Calculated properties

| formula | symmetry | theory | result | expt. |
|---|---|---|---|---|
| rhombohedral GeTe$_3$Y | R$\bar{3}$ | HSE06 | calculated lowest direct bandgap 1.67 eV | - |
| orthorhombic Ca$_2$HgP$_2$ | Pmmn | HSE06 | calculated lowest direct bandgap 1.00 eV; crystallographic density D$_x$ 4.80 g cm⁻³ | - |
| hexagonal CsMgCl$_3$ (cesium magnesium trichloride) | P6$_3$/mmc | HSE06 | calculated lowest direct bandgap 6.80 eV | band gap 8.5 eV |
| monoclinic F$_4$Li$_2$Zn | C2/m | HSE06 | calculated lowest direct bandgap 7.68 eV | - |
| orthorhombic H$_3$IrMg$_2$ | Cmc2$_1$ | HSE06 | calculated lowest direct bandgap 1.74 eV | - |
| hexagonal KTe$_2$Tl | P$\bar{6}$m2 | HSE06 | calculated lowest direct bandgap 1.22 eV | - |
| hexagonal Li$_4$Sb$_2$Sr | P6$_3$/mmc | HSE06 | calculated lowest direct bandgap 1.77 eV | - |
| cubic K$_2$O$_3$Pb$_2$ | I2$_1$3 | HSE06 | calculated lowest direct bandgap 2.36 eV | - |
| HgSnF6 | R-3 | HSE06 | calculated lowest direct bandgap 4.52 eV | - |
| CuI7 | P1 | HSE06 | calculated lowest direct bandgap 1.34 eV | - |
| rhombohedral CaZrF$_6$ (calcium hexafluorozirconate) | R$\bar{3}$ | HSE06 | calculated lowest direct bandgap 9.49 eV | - |
| chalcopyrite lithium gallium telluride | - | PBE0 | calculated lowest direct bandgap 3.22 eV; crystallographic density D$_x$ 4.61 g cm⁻³ | band gap 2.31 eV (chalcopyrite) |
| cubic NaI (sodium iodide) | Fm$\bar{3}$m | HSE06 | calculated lowest direct bandgap 4.78 eV | band gap 5.8 eV |
| monoclinic PbC$_4$O$_4$ (lead squarate) | C2/m | HSE06 | calculated lowest direct bandgap 3.00 eV | - |
| hexagonal KO$_2$Sc | P6$_3$/mmc | HSE06 | calculated lowest direct bandgap 6.04 eV | - |
| orthorhombic PbIF (lead fluoroiodide) | Pnma | HSE06 | calculated lowest direct bandgap 3.79 eV | - |
| phenakite-type Be$_2$GeO$_4$ | - | HSE06 | calculated lowest direct bandgap 6.22 eV | - |
| tetragonal O$_4$SrZn$_3$ | I$\bar{4}$2m | HSE06 | calculated lowest direct bandgap 2.98 eV; crystallographic density D$_x$ 5.30 g cm⁻³; E$_{compound}$ − E$_{competing}$ phases 83 meV/atom | - |
| Cs2NaInF6 | Fm-3m | HSE06 | calculated lowest direct bandgap 7.97 eV | - |
| orthorhombic AgCsSe$_3$Zr | Cmcm | HSE06 | calculated lowest direct bandgap 1.07 eV | - |
| Rb2AgPdCl5 | P4/mmm | HSE06 | calculated lowest direct bandgap 2.13 eV | - |
| orthorhombic O$_4$PtTi | Cmmm | HSE06 | calculated lowest direct bandgap 1.34 eV | - |
| cubic CaCl$_6$Hg$_2$Ti | Fm$\bar{3}$m | HSE06 | calculated lowest direct bandgap 1.24 eV | - |
| cubic antiperovskite BrORb$_3$ | - | HSE06 | calculated lowest direct bandgap 1.61 eV | - |